Simulation summary

| Crystal | Symmetry | System | Theory | Result | experimental value |
|---|---|---|---|---|---|
| Tl2Fe2O3 | P21/c | - | PBE+U | a-axis lattice constant 6.123 Å; cell parameter along the b axis 6.218 Å; cell parameter along the c axis 6.646 Å; β (conventional cell) 111.9 ° | - |
| GeO$_{6}$SnZn$_{2}$ | R3, No. 146 | uniaxial strain ∥ [0001]: +3% | MACE-MPA-0+D3(BJ) (machine-learned potential) | elastic strain energy 6.319 meV atom⁻¹; uniaxial tensile stress (negative in compression) 6.452 GPa | - |
| 4H-Ag | P63/mmc | - | PBEsol | V/N 16.7 Å3/atom | volume = 18.04 Å³/atom (diffraction) |
| iron oxide Fe$_{2}$O$_{3}$ | R$\bar{3}$c, No. 167 | biaxially strained by -4.5% in the (0001) plane | PBEsol | magnetic moment 0.40 Bohr magnetons per atom | unstrained Fe2O3 (γ, Fd-3m): saturation moment per atom = 0.46 μB (extrapolated to 0 K) |
| bismuth sulfide BiS$_{2}$ | P$\bar{3}$m1, No. 164 | - | r2SCAN+D3(BJ) | formation energy -0.14 eV/atom | - |
| gallium aluminum arsenide Ga$_{2}$AlAs$_{3}$ | P3m1, No. 156 | - | MACE-MPA-0+D3(BJ) (machine-learned potential) | second-order elastic constant C$_{44}$ 31.42 GPa | - |
| Al$_{3}$As$_{3}$InN | Cm, No. 8 | biaxially strained by +1% in the (001) plane | HSE06@PBE | calculated bandgap 1.11 eV | - |
| ordered In$_{0.2}$Ga$_{0.8}$As | I$\bar{4}$m2, No. 119 | biaxially strained by -3% in the (110) plane | PBEsol | elastic strain energy 15.33 meV atom⁻¹; average in-plane stress (tensile positive) -3.506 GPa | - |
| Fe-Co-Mn-Ni compound FeCoMnNi | Pmmm, No. 47 | with the lattice vectors of FeCoPtNi | PW91 | calculated bandgap 0.00 eV | - |
| CdHgSSe | P3m1, No. 156 | - | PBE+D3(BJ) | formation energy -0.41 eV/atom | - |
| tantalum molybdenum selenide TaMo$_{3}$Se$_{8}$ | P$\bar{6}$m2, No. 187 | biaxially strained by +1.6% in the (0001) plane | GFN1-xTB (tight binding) | D(E) averaged from about 0.4 eV below to about 0.4 eV above E$_{F}$ 0.291 states/eV per atom; elastic strain energy 5.090 meV atom⁻¹; average in-plane stress (tensile positive) 2.441 GPa | - |
| Fe-Pt-Ni compound Fe$_{4}$PtNi$_{5}$ | P2/m, No. 10 | - | SevenNet-0 (machine-learned potential) | formation energy -0.02 eV/atom | - |